Within DFT-HSE06, the lanthanum indium oxide La$_2$InO$_2$ (I4/mmm) is found to have a volume per atom of 24.7 A^3/atom. the iron tin silicide Fe$_5$Sn$_2$Si (Cmmm) (+3% uniaxial strain parallel to [010]) was studied in PET-OMat-S (machine-learned potential) (remark: not the ground state), where its volume per atom equals 13.7 A^3/atom. Within r²SCAN-L, Ru3CuAl4 (Cmmm) is found to have a volume per atom of 13.4 A^3/atom. Within DFT-PBEsol, the strontium manganese silicide SrMnSi (P4/nmm) is found to have a volume per atom of 23.2 A^3/atom. Fe6InSb (P4/mmm) (+3.6% biaxial strain in the (001) plane) was studied in DFT-r2SCAN, where its volume per atom equals 14.4 A^3/atom. Within SCAN, the cesium chromium telluride CsCrTe$_2$ (R3m) (under 2 GPa) is found to have a volume per atom of 30.9 A^3/atom. Within DFT (LDA), 4H-ZnS (P6$_3$mc) (P63mc before relaxation) is found to have a volume per atom of 18.7 A^3/atom. In the lab, it shows a volume of 19.81 Å³/atom (4-layer polytype, diffraction). TaSbRh$_6$ (P4/mmm) (-3.6% uniaxial strain parallel to [110]) was studied in DFT-HSE06, where its volume per atom equals 14.3 A^3/atom. Within DFT-PBEsol, the Mn-Ni-Hg compound MnNi$_6$Hg (P$\bar{6}$m2) is found to have a volume per atom of 11.8 A^3/atom. Within HSE06+D3, C$_{18}$H$_{12}$N$_4$ (P$\bar{1}$) ((001)-plane biaxial strain: +3%) is found to have a volume per atom of 11.2 A^3/atom. In the lab, unstrained C18H12N4 (P-1) shows a volume of 11.19 Å³/atom (295 K, diffraction). Within rVV10, CH$_7$N$_7$O$_4$ (Pc) ((001)-plane biaxial strain: -2%) is found to have a volume per atom of 8.9 A^3/atom. Experiment gives unstrained CH7N7O4 (Pc) a volume of 9.59 Å³/atom (293 K, diffraction). Within HISS, the silver zinc silicide Ag$_2$ZnSi$_2$ (C2/m) is found to have a volume per atom of 18.0 A^3/atom. the magnesium gallium boride MgGaB$_4$ (P6/mmm) was studied in DFT-PBEsol, where its volume per atom equals 9.3 A^3/atom. Within DFT-PBEsol, the Fe-Pd-Ni compound Fe$_2$Pd$_3$Ni$_3$ (Pm) ((001)-plane biaxial strain: -1.5%) is found to have a volume per atom of 12.1 A^3/atom. B2 HfRu (Pm$\bar{3}$m) was studied in DFT-r2SCAN (remark: doubtful), where its volume per atom equals 16.8 A^3/atom. Experimentally, it has a volume of 16.77 Å³/atom (diffraction). Within DFT-r2SCAN, the cesium gallium chloride CsGaCl$_3$ (Fm$\bar{3}$m) is found to have a volume per atom of 29.0 A^3/atom. Within PET-MAD-S 1.6+D3(BJ) (machine-learned potential), Cd$_2$SiGeP$_3$Sb (P1) is found to have a volume per atom of 23.4 A^3/atom. Within BEEF-vdW, the Ca-Au-Ga compound Ca$_2$Au$_3$Ga (R$\bar{3}$m) is found to have a volume per atom of 22.1 A^3/atom. Within DFT-PBEsol, the lead copper tungsten oxide Pb$_2$CuWO$_6$ (C2/m) is found to have a volume per atom of 12.9 A^3/atom. Within PET-OMat-S (machine-learned potential), In$_6$N$_2$P$_3$Sb (Pm) is found to have a volume per atom of 23.8 A^3/atom. the titanium tin nitride Ti$_2$SnN (P6$_3$/mmc) ((0001)-plane biaxial strain: +2%) was studied in DFT-r2SCAN, where its volume per atom equals 14.9 A^3/atom. the Nb-Zn-Tl compound NbZn$_2$Tl (P4/mmm) was studied in DFT-HSE06, where its volume per atom equals 17.2 A^3/atom. Within PET-OMAD-S (machine-learned potential), the Zr-Cd compound ZrCd$_2$ (I4$_1$/amd) ((001)-plane biaxial strain: -1.5%) is found to have a volume per atom of 20.4 A^3/atom. the V-Mo compound VMo$_5$ (Cmmm) was studied in DFT-r2SCAN, where its volume per atom equals 15.2 A^3/atom. Within PET-OMat-S (machine-learned potential), the barium strontium lead fluoride BaSrPbF$_6$ (Imm2) (+2% uniaxial strain parallel to [100]) is found to have a volume per atom of 18.6 A^3/atom. the indium copper oxide InCuO (R$\bar{3}$m) was studied in N12, where its volume per atom equals 16.7 A^3/atom. Within DFT-r2SCAN, BaZnIn (C2/m) is found to have a volume per atom of 29.5 A^3/atom. Within DFT-PBEsol, the Sr-Mg-Ag compound SrMgAg$_5$ (I$\bar{4}$m2) ((001)-plane biaxial strain: -0.5%) is found to have a volume per atom of 19.9 A^3/atom. Within DFT-HSE06, MgZn3Hg2Te6 (C2) is found to have a volume per atom of 31.7 A^3/atom. CuCdGaS3 (Cm) (P1 order with 57% unlike pairs) was studied in DFT-r2SCAN, where its volume per atom equals 20.7 A^3/atom. Within DFT-PBEsol, LaCe2Fe3Ge9 (Fmm2) is found to have a volume per atom of 17.8 A^3/atom. the Zr-Ir-Ga compound Zr$_5$IrGa$_2$ (I4/mmm) was studied in MACE-MPA-0 (machine-learned potential), where its volume per atom equals 19.4 A^3/atom.